1. SrTl [No. 221]: DFT-LDA cell volume per atom 30.9 Å³/atom [measured: volume = 32.58 Å³/atom (diffraction)]
2. Ta4W [No. 166], -3% uniaxial deformation along [11-20]: r²SCAN+SOC (remark: doubtful) elastic strain energy 9.497 meV/atom
3. RbKAuAs [No. 11]: optB88-vdW (remark: doubtful) orientationally averaged effective hole mass (harmonic average) 1.697 m₀
4. HgSnSe [No. 67]: SCAN+rVV10 density of states within about 0.2 eV of the Fermi energy 0.117 states/eV per atom
5. BaSrMgIn [No. 216]: DFT (PBEsol) (remark: without LO-TO splitting) maximum zone-center phonon frequency (no LO-TO splitting) 152 cm^-1
6. TiZr3Ga2 [No. 42], at the lattice parameters of HfZr3Ga2: r2SCAN meta-GGA electrical resistivity at 300 K 54.5 μΩ·cm
7. LiH2N [No. 113]: AFQMC atomization energy per atom 3.340 eV atom⁻¹
8. Cs2AuCl [No. 63], (001) biaxial strain, ε = -1.2%: DD-r²SCANH calculated Eg 1.97 eV
9. Fe3Ge [No. 221], -2% uniaxial deformation along [111]: DFT (PBEsol) density of states within about 0.2 eV of the Fermi energy 0.787 states/eV per atom, mean Fermi velocity ⟨vF⟩ 2.304 10⁵ m/s, spin polarization around the Fermi energy -62.62 %, maximum spin magnetic moment on a single atom 2.127 μB, elastic strain energy 4.396 meV/atom, uniaxial stress (tension positive) -6.137 GPa [measured: unstrained Fe3Ge (Pm-3m): ordered moment = 2.2 μB (for Fe, by magnetisation measurements)]
10. Sb2Se3 [No. 11]: DFT-LDA (remark: doubtful: it relaxed to a cell whose proportions differ from the given one's by over 8%) heat of formation -0.21 eV atom⁻¹ [measured: Sb2Se3 (Pnma): formation enthalpy = -30.5 kcal/mol (298 K, high-temperature calorimetry)]
11. GeSn2S6 [No. 148]: rVV10 lowest q = 0 optical phonon frequency ν_opt (minus sign if imaginary) 65.85 cm^-1
12. Rb2PdHg2Cl8 [No. 12]: r2SCAN meta-GGA a 11.55 angstrom, cell length b 6.845 angstrom, cell length c 9.898 angstrom, ρ_calc 4.328 g/cc, average nearest-neighbour interatomic distance 2.489 angstrom, ∠(a, c) of the conventional cell 109.4 deg [measured: a = 11.462 Å (on the paper's own axes)]
13. LiBeN [No. 14]: DFT (PBEsol) lowest q = 0 optical phonon frequency ν_opt (minus sign if imaginary) 274.7 cm^-1, κl,avg (300 K) 16.17 W/m-K, direction-averaged lattice contribution to the thermal conductivity at 300 K with every element isotopically pure 16.58 W/m-K
14. TiAl [No. 123], at the lattice parameters of MnAl: DFT (PBEsol) lowest q = 0 optical phonon frequency ν_opt (minus sign if imaginary) 441.9 cm^-1
15. Al3Pb [No. 221]: PET-OMAD-S (machine-learned potential) (remark: doubtful: the cell and its end members may not have kept one structure) alloy formation energy referenced to the Fm-3m phases of lead and aluminum 278.1 meV/atom
16. KRbAu2 [No. 123]: DFT (PBEsol) compression modulus 18 GPa